Computed values

## tetragonal Ga4P3As in P-4m2, No. 115, on the lattice of In4P3As
r2SCAN results
remark: without LO-TO splitting
highest Γ-point phonon frequency: 292 cm⁻¹

## cristobalite-type BPO4, +0.75% biaxial strain in the (001) plane
MACE-MPA-0+D3(BJ) (machine-learned potential) results
remark: without LO-TO splitting
highest Γ-point phonon frequency: 1084 cm⁻¹

## rhombohedral InB3Sb4 in R3m, No. 160
PBE results
remark: without LO-TO splitting
highest Γ-point phonon frequency: 571 cm⁻¹

## K2PdAs2 in Cmcm
PET-OMat-S (machine-learned potential) results
remark: without LO-TO splitting
highest Γ-point phonon frequency: 275 cm⁻¹

## otavite (CdCO3) in R-3c, No. 167, -3.6% biaxial strain in the (10-10) plane, other dimensions held
PBE results
remark: without LO-TO splitting
highest Γ-point phonon frequency: 1408 cm⁻¹
measured: unstrained CdCO3 (R-3c): highest zone-centre phonon 1393 cm⁻¹ (powder, Raman at ambient conditions)

## B1 InAs
r2SCAN results
remark: without LO-TO splitting
highest Γ-point phonon frequency: 113 cm⁻¹
measured: InAs (zinc blende, F-43m): highest zone-centre phonon 217.3 cm⁻¹ (300 K, Raman)

## hexagonal close-packed Y, -1.2% biaxial strain in the (0001) plane
MEAM (force field) results
remark: without LO-TO splitting
highest Γ-point phonon frequency: 141 cm⁻¹

## rock-salt TiN in Fm-3m, +1% uniaxial strain along [001]
PBE results
remark: without LO-TO splitting
highest Γ-point phonon frequency: 511 cm⁻¹

## orthorhombic Li3BiO4 in Pmn21, No. 31
PBE results
remark: without LO-TO splitting
highest Γ-point phonon frequency: 612 cm⁻¹

## SrTiO3 in R3m
PBEsol results
remark: without LO-TO splitting
highest Γ-point phonon frequency: 544 cm⁻¹
measured: SrTiO3 (cubic perovskite, Pm-3m): highest zone-centre phonon 546 cm⁻¹ (earlier experimental reports)

## KCuI3 in P63/mmc
SevenNet-l3i5 (machine-learned potential) results
remark: without LO-TO splitting
highest Γ-point phonon frequency: 123 cm⁻¹

## trigonal Nb2Mo2S3Se5 in P3m1, No. 156
GFN1-xTB (tight binding) results
remark: without LO-TO splitting
highest Γ-point phonon frequency: 370 cm⁻¹